Calculations on Hf2VC (space group No. 194) with HSE06 yield an E_f of -0.39 eV/atom.

Calculations on MoWSe2Te2 (space group P-6m2) with HSE06 (remark: doubtful: it includes the strain energy of another functional's geometry) yield an E_f of -0.41 eV/atom.

With HISS, we obtain for PdNi2Al (space group No. 123) (-1.5% uniaxial strain along [001]) (remark: doubtful: it relaxed to a cell whose proportions differ from the given one's by over 8%) a volume of 12.8 Å^3/atom.

When ZnO (P63mc) is measured, the volume is 11.80 Å³/atom (diffraction). Calculations on wurtzite ZnO (space group No. 186) with r²SCAN yield a volume of 11.8 Å^3/atom.